{"formula": "K3Nb2BiO9", "sg": "No. 164", "xc": "PBEsol", "elastic stiffness c33 [GPa]": 270.1, "elastic stiffness c44 [GPa]": 127.3, "Poisson's ratio (Hill)": 0.234, "polycrystalline longitudinal sound velocity [km/s]": 7.407, "transverse elastic wave velocity in the polycrystal [km/s]": 4.367, "Debye temperature (elastic) [K]": 609.2}
{"formula": "Li2InAlSe4", "sg": "No. 82", "xc": "r²SCAN", "electron effective mass m* [m_0]": 0.30}
{"formula": "CsRbH2Cl4", "sg": "No. 97", "xc": "r²SCAN", "remark": "without LO-TO splitting", "highest optical phonon frequency at Γ [cm-1]": 870}
{"formula": "MnPtNi4", "sg": "No. 65", "case": "[100] axis strained uniaxially by -0.75%", "xc": "PBEsol", "softest optical mode frequency at q = 0 (negative if unstable) [cm-1]": 144.5}
{"formula": "KTlI2", "sg": "No. 160", "xc": "r²SCAN+SOC", "calculated E_gap [eV]": 2.96}
{"formula": "Ta3AsP2", "sg": "No. 43", "xc": "PET-MAD-S 1.6 (machine-learned potential)", "formation energy per atom [eV atom⁻¹]": -0.88}
{"formula": "La3Sn2Ga", "sg": "No. 164", "xc": "PET-MAD-S 1.6 (machine-learned potential)", "formation energy per atom [eV atom⁻¹]": -0.70}
{"formula": "Mo3S3Se2Te", "sg": "No. 156", "xc": "vdW-DF3-opt2", "formation energy per atom [eV atom⁻¹]": -0.54}
{"formula": "Rb2AuAgSe2", "sg": "C2/m", "xc": "optB88-vdW", "cell volume per atom [Å3/atom]": 35.7}
{"formula": "wurtzite cadmium sulfide", "sg": "No. 186", "case": "[0001] axis strained uniaxially by -2%", "experiment": "unstrained CdS (P63mc): band gap 2.42 eV", "xc": "LC-ωPBE", "calculated minimum direct energy gap [eV]": 7.086}
{"formula": "Zr2CoAl8", "sg": "P4/mmm", "xc": "PBEsol", "compression modulus [GPa]": 115}
{"formula": "MgHfN2", "sg": "I41/amd", "xc": "PET-OMAD-S (machine-learned potential)", "formation energy per atom [eV atom⁻¹]": -1.61}
{"formula": "HfNb2Mo5", "sg": "No. 139", "xc": "PET-OMAD-S (machine-learned potential)", "shear modulus (VRH average) [GPa]": 58.39, "isotropic Young's modulus in the Voigt–Reuss–Hill (VRH) scheme [GPa]": 159.8, "elastic stiffness c11 [GPa]": 321.2, "elastic stiffness c12 [GPa]": 141.3, "elastic stiffness c13 [GPa]": 143.1, "elastic stiffness c33 [GPa]": 323.0}
{"formula": "LaCu2Ga3", "sg": "P6/mmm", "xc": "HSE06", "D(E) averaged from about 0.2 eV below to about 0.2 eV above EF [states/eV per atom]": 0.248}
{"formula": "Cs2AuAs", "sg": "Cmcm", "case": "+1.5% biaxial strain in the (001) plane, other dimensions held", "xc": "PBEsol", "remark": "without LO-TO splitting", "highest optical phonon frequency at Γ [cm-1]": 202}
{"formula": "YZrCu2", "sg": "No. 225", "xc": "PBEsol", "polycrystalline longitudinal sound velocity [km/s]": 4.457, "transverse elastic wave velocity in the polycrystal [km/s]": 2.050, "Debye temperature (elastic) [K]": 260.8}